Calculated properties

At the r2SCAN level, Ta$_{3}$Be$_{2}$Si (tantalum beryllium silicide) (space group Cmcm, #63) shows a volume of 13.6 Å^3/atom.

According to r2SCAN, Sr7Ag24AuF48 (space group Cmm2) has a formation energy of -1.96 eV atom⁻¹.

At the r2SCAN+rVV10 level, Rb$_{6}$C$_{32}$Te$_{9}$ (space group Pmm2, #25) shows a volume of 20.6 Å^3/atom.

According to HSE06, Ge2SiN4 (space group Fd-3m) has a theoretical band gap of 3.00 eV.

At the HSE06 level, cubic AsBr3Sr3 (space group Pm-3m, No. 221) shows a theoretical direct band gap of 2.29 eV.

At the r2SCAN level, a neutral Mn vacancy in Mn2Co5Si12 (space group P4/mmm) shows a M$_{tot}$(with vacancy) − M$_{tot}$(pristine) of 0.00 μ_B.

According to HSE06, KSbO3-type silver bismuthate has a theoretical direct band gap of 0.45 eV.

At the r2SCAN level, the Ta-Zn-Ga compound TaZnGa$_{2}$ (space group Cmmm, #65) shows a volume of 15.7 Å^3/atom.

At the r2SCAN level, Hf$_{2}$Al$_{2}$C$_{3}$Bi (space group R$\bar{3}$m, #166) shows a volume of 15.2 Å^3/atom.

At the r2SCAN+rVV10 level, selenium(IV) oxide (space group I4/m, #87) shows a formation energy of -0.67 eV atom⁻¹. Experiment gives SeO2 (P42/mbc) a formation enthalpy of -0.815 eV/atom (298 K).

At the r2SCAN+D4 level, RhAgP$_{2}$O$_{7}$ (space group P2$_{1}$/c, #14) shows a bulk modulus B$_{0}$ of 69 GPa.

According to r2SCAN, V2MnB2 (space group P4/mbm) has a formation energy of -0.69 eV atom⁻¹.

According to HSE06, CuNa$_{2}$SbS$_{4}$ (space group I$\bar{4}$, #82) (elements: metals) has a lowest antisite pair formation energy of 0.46 eV.

At the r2SCAN level, Na$_{6}$Pt$_{2}$O (sodium platinum oxide) (space group Fm$\bar{3}$m, #225) shows a formation energy of -0.38 eV atom⁻¹.

According to r2SCAN+U, Sr$_{2}$ZnNiO$_{5}$ (strontium zinc nickel oxide) (space group P$\bar{6}$2m, #189) has a first-stage gravimetric O$_{2}$ release capacity of 1.4 %.

According to r2SCAN, the (110) face of TlAgZn$_{2}$Se$_{4}$ (thallium silver zinc selenide) (space group I$\bar{4}$2m, #121) has an E$_{surf}$ of 0.33 J m⁻².

According to r2SCAN, SrSi$_{4}$O$_{9}$ (space group Pbcm, #57) has a shear modulus G of 34 GPa and a Young's modulus E of 82 GPa.

At the RPBE level, Mg$_{6}$Ni$_{16}$P$_{7}$ (magnesium nickel phosphide) (space group Fm$\bar{3}$m, #225) shows a RPBE adsorption energy of O of -0.91 eV.

At the r2SCAN level, CsCu4P2 (space group R-3m) shows a density of 5.90 g/cm³, a formation energy with respect to competing phases of 12 meV/atom, an atomization energy per atom of 3.53 eV atom⁻¹ and a D(E$_{F}$) of 0.24 per eV per atom.

At the HSE06, as a correction to r2SCAN+rVV10 level, the (010) surface of GeSi17C18 (space group Pm) shows a HSE06-calculated ionization energy (IE) of 6.24 eV and an electron affinity (EA) from the HSE06 hybrid functional of 3.15 eV.

According to r2SCAN+rVV10, Sr3BrCl5 (space group C2/m) has a net magnetic moment μ of 0.00 Bohr magnetons per atom.

According to r2SCAN+U, Bi2Mg8O11 (space group Aem2) has a shear modulus G of 70 GPa and a Young's modulus E of 172 GPa.

At the the study of doping limits (r2SCAN, against HSE06's band edges) level, MgGaAlO4 (space group P4122) shows a p-type doping limit above the VBM of 2.19 eV.

According to r2SCAN, the (0001) face of W$_{2}$Ir$_{2}$C (tungsten iridium carbide) (space group P6$_{3}$/mmc, #194) has an E$_{vac}$ − E$_{F}$ of 4.53 eV.

At the r2SCAN+rVV10 level, the (100) surface of Th2CAs (space group Fd-3m) shows an E$_{vac}$ − E$_{F}$ of 2.95 eV.

According to r2SCAN, Ag$_{3}$BiCu$_{3}$O$_{8}$ (silver bismuth copper oxide) (space group C2/m, #12) has a net magnetic moment μ of 0.06 Bohr magnetons per atom.

At the r2SCANh level, Sr$_{7}$PdSn$_{8}$O$_{24}$ (strontium palladium tin oxide) (space group P4mm, #99) shows a net magnetic moment μ of 0.00 Bohr magnetons per atom.

At the r2SCAN level, Mg2Fe3Ni9P7 (space group P-6) shows a density of 6.50 g/cm³, a formation energy with respect to competing phases of 2 meV/atom, an atomization energy per atom of 4.49 eV atom⁻¹ and a D(E$_{F}$) of 0.40 per eV per atom.

At the PBEsol ΔSCF, scaled to measurement level, Al$_{2}$Mg$_{2}$Ba$_{2}$Li$_{2}$GeSiN$_{8}$ (space group P$\bar{4}$, #81) shows a predicted lowest Ce³⁺ 4f → 5d excitation energy of 1.89 eV.

At the r2SCAN level, the (113) face of Ni-Pd-Pt-Al compound NiPd$_{4}$Pt$_{8}$Al (space group Amm2, #38) shows an E$_{surf}$ of 1.86 J m⁻².

At the HSE06 level, Mo$_{16}$V$_{16}$O$_{87}$Se (space group Cm, #8) shows a theoretical band gap of 1.29 eV.

At the r2SCAN level, Ta$_{3}$C (tantalum carbide) (space group R$\bar{3}$m, #166) shows a net magnetic moment μ of 0.00 Bohr magnetons per atom.